First-principles data

Task: estimate the HSE06 result for GaAlN2 in P3m1 (on the lattice of InAlN2).
Answer: calculated band gap 2.83 eV

Q: What does r2SCAN give for NbTiBa2O6 in P4/mmm (in the Ba2HfNbO6 lattice)?
A: The calculated band gap is 0.00 eV.

Task: estimate the LDA result for Hf5Sr in P2/m (uniaxially strained by +2.25% along [010]).
Answer: calculated band gap 0.00 eV

When BaSe (Fm-3m) at ambient pressure is measured, the band gap is 3.58 eV.
Q: What does GW (G₀W₀@LDA) give for rock-salt BaSe in Fm-3m (at 2 GPa)?
A: The calculated band gap is 2.72 eV.

Task: estimate the HSE06 result for ordered Rb0.5K0.5Cl in P4/mmm (uniaxially strained by +1% along [100]).
Answer: calculated band gap 6.17 eV

Task: estimate the HSE06@PBE result for Ba2BiSbO6 in R-3 (-0.8% biaxial strain in the (10-10) plane).
Answer: calculated band gap 2.92 eV

Task: estimate the r2SCAN result for BaTe3 (barium tritelluride) in P-421m.
Answer: calculated band gap 0.88 eV

Task: estimate the HSE06@PBE result for Ge2CdZnO4 in Pm.
Answer: calculated band gap 1.60 eV

Task: estimate the GW (G₀W₀@PBEsol) result for α-lithium aluminum oxide ((0001) biaxial strain, ε = +1.2%).
Answer: calculated band gap 8.89 eV

As measured, Ga1.5Al0.5O3 (alloy, monoclinic beta, C2/m) has a band gap of 5.15 eV (film, XPS energy loss onset).
Q: What does LDA give for ordered Ga1.5Al0.5O3 in Cm (uniaxially strained by +1% along [001])?
A: The calculated band gap is 2.65 eV.

Q: What does HSE06@PBE give for ordered HfSnS3.5Se0.5 in Cm ((001) biaxial strain, ε = +1%)?
A: The calculated band gap is 1.00 eV.

Q: What does HSE06@PBE give for ordered InSe0.5S0.5 in Pmn21 (under 4 GPa pressure)?
A: The calculated band gap is 0.77 eV.

Q: What does PBE give for TaScSr2O6 in P4/mmm?
A: The calculated band gap is 1.37 eV.

Task: estimate the HSEsol result for ZrPbCu2S4 in Pm.
Answer: calculated band gap 0.74 eV

Q: What does PBEsol give for InB3N2As2 in R3m (under 12 GPa pressure)?
A: The calculated band gap is 0.00 eV.

Q: What does TPSS give for InBP2 in R3m (under 4.5 GPa pressure)?
A: The calculated band gap is 0.00 eV.

Task: estimate the optB88-vdW result for SnTiSr2O6 in Fm-3m ((001) biaxial strain, ε = +2%).
Answer: calculated band gap 3.02 eV

Q: What does HSE06 give for ZrTiSrPbO6 in F-43m?
A: The calculated band gap is 4.02 eV.

Task: estimate the optB88-vdW result for SnNbS4 in P2/m (-2.25% [010] uniaxial strain, lateral dimensions fixed).
Answer: calculated band gap 0.00 eV

Q: What does HSE06@PBE give for zincblende magnesium sulphide (uniaxially strained by +1.5% along [111])?
A: The calculated band gap is 4.38 eV.

Experiment gives unstrained NaNbO3 (Pbcm) a band gap of 3.4 eV (photoconductivity).
Task: estimate the HSE06@PBE result for NaNbO3 in Amm2 (-1% uniaxial strain along [010]).
Answer: calculated band gap 3.93 eV

Q: What does PBE give for SbTe in Fm-3m (in the BiTe lattice)?
A: The calculated band gap is 0.00 eV.

Q: What does GW (G₀W₀@PBE) give for ordered GeS1.75Se0.25 in R3m (remark: doubtful: the step to a band edge, which was taken from another method's bands, may not hold here)?
A: The calculated band gap is 0.71 eV.

Q: What does HSE06 give for Ta2BiLuSe8 in Cm?
A: The calculated band gap is 1.05 eV.

Task: estimate the HSE06@PBE result for Sb2SSeI2 in Pmn21 (uniaxially strained by +2.4% along [010]).
Answer: calculated band gap 2.11 eV

Q: What does GW (G₀W₀@PBE) give for Li2BaSe2 in I4/mmm?
A: The calculated band gap is 2.99 eV.

Q: What does HSE06@PBE give for BaSrF4 in P4/nmm (-0.5% biaxial strain in the (001) plane)?
A: The calculated band gap is 8.85 eV.

Measurements on unstrained KTa0.5Nb0.5O3 (alloy) find a band gap of 3.6 eV.
Task: estimate the HSE06@PBE result for ordered KTa0.5Nb0.5O3 in P4mm (uniaxially strained by -1.5% along [100]).
Answer: calculated band gap 3.51 eV

Q: What does PBE give for GeSi2N4 in Pm (uniaxially strained by -1% along [010])?
A: The calculated band gap is 3.91 eV.

Q: What does PBEsol give for ZnHgCdS3 in P3m1 ((0001) biaxial strain, ε = -1.2%)?
A: The calculated band gap is 0.43 eV.

Task: estimate the PBEsol result for ordered ScIn0.5Ga0.5Se3 in R3 ((0001) biaxial strain, ε = +1%).
Answer: calculated band gap 0.24 eV

Q: What does PBEsol give for ordered Mg0.25Cd0.5Zn0.25Te in Pm (under 1.5 GPa pressure)?
A: The calculated band gap is 1.06 eV.